Task: estimate the r²SCAN+U result for CrPdAgO4 (Imma).
Answer: rms displacement along one axis at 0 K (Ag) 0.042 Å, rms displacement along one axis at 0 K (Pd) 0.030 Å, rms displacement along one axis at 0 K (Cr) 0.037 Å and rms displacement along one axis at 0 K (O) 0.052 Å

Q: What does HSE06 with spin–orbit coupling give for n-type carriers in In2SeS (R3m)?
A: The highest power factor over relaxation time (with a coefficient of at least 100 microvolt per K, 300 K) is 10 ×10¹⁰ W/(m K² s).

Task: estimate the r²SCAN result for barite-type europous sulfate.
Answer: computed least direct gap 1.87 eV

Task: estimate the r²SCAN+rVV10 result for CuInTe2 (I-42d).
Answer: highest phonon frequency 182 cm-1, highest longitudinal phonon frequency at gamma 181 cm-1, mean phonon frequency 118 cm-1, Debye temperature of the mean phonon frequency 226 K, widest phonon gap 0 cm-1 and zero point energy 21.9 meV/atom
Measurements on CuInTe2 (I-42d) find a Debye temperature of 195 K (calorimetric, specific heat).

Q: What does r²SCAN with spin–orbit coupling give for n-type carriers in SrB4O6F2 (P-1)?
A: The Seebeck coefficient at 600 K (doping 1e+18 per cm³) is -528 μV/K, the Seebeck coefficient at 600 K (doping 1e+19 per cm³) is -332 μV/K and the Seebeck coefficient at 600 K (doping 1e+20 per cm³) is -151 μV/K.

Q: What does r²SCAN with spin–orbit coupling give for holes in YCuOS (P4/nmm)?
A: The Seebeck coefficient at 900 K (doping 1e+18 per cm³) is 770 μV/K, the Seebeck coefficient at 900 K (doping 1e+19 per cm³) is 572 μV/K, the Seebeck coefficient at 900 K (doping 1e+20 per cm³) is 375 μV/K and the Seebeck coefficient at 900 K (doping 1e+21 per cm³) is 185 μV/K.

Q: What does r²SCAN give for Y3AgSiS7 (P63) (at 300 K)?
A: The lattice thermal conductivity (a) is 1.2 W/(m K), the lattice thermal conductivity (b) is 1.2 W/(m K) and the lattice thermal conductivity (c) is 2.7 W/(m K).

Q: What does r²SCAN give for Ag2ZnSiS4 (Pc)?
A: The vibrational free energy (50 K) is 39 meV/atom, the vibrational free energy (100 K) is 34 meV/atom, the vibrational free energy (200 K) is 14 meV/atom, the vibrational free energy (298 K) is -15 meV/atom, the vibrational free energy (600 K) is -146 meV/atom and the vibrational free energy (1000 K) is -378 meV/atom.

Task: estimate the r²SCAN result for NiZr3O (Cmcm).
Answer: highest mode slope 4.6 cm-1/GPa, highest mode Gruneisen parameter 1.77, least Gruneisen parameter of modes from 50 cm-1 1.0 and bulk modulus 161 GPa

Q: What does r²SCAN give for IrBi2YO8 (Cmmm) (remark: has imaginary modes)?
A: The most imaginary phonon frequency is -54 cm-1.

Q: What does r²SCAN+rVV10 give for CaYCuTeSe2 (Cmcm) (remark: without LO-TO splitting)?
A: The highest zone-center phonon frequency is 217 cm-1.

Task: estimate the r²SCAN result for HgMgSi2As4 (I-4).
Answer: energy above hull 17 meV/atom, cohesive energy 3.11 eV/atom, density 5.09 g/cm³ and formation energy with spin-orbit coupling -0.244 eV/atom

Q: What does r²SCAN give for clinopyroxene ZnSiO3 (C2/c) (at 600 K)?
A: The median speed (heat carriers along the worst direction) is 2.2 km/s and the median lifetime (heat carriers along the worst direction) is 1.8 ps.

Task: estimate the r²SCAN result for lithium ditungstate (P-1) (at T = 600 K).
Answer: frequency below which heat is carried in 100 nm grains (50%) 45 cm-1 and frequency below which heat is carried in 100 nm grains (90%) 229 cm-1

Task: estimate the r²SCAN result for KInTe2O6 (Pnma) (at T = 300 K).
Answer: median free path (heat carriers) 17 nm, median speed (heat carriers) 2.1 km/s and median lifetime (heat carriers) 8.3 ps

Q: What does r²SCAN+U and HSE06 give for CoNiLa2O6 (R-3)?
A: The electronic permittivity is 8.01, the ionic permittivity is 16.6, the refractive index is 2.83, the birefringence is 0.020, the reflectance below the gap is 0.228 and the electronic polarisability is 19.2 Å³ per formula unit.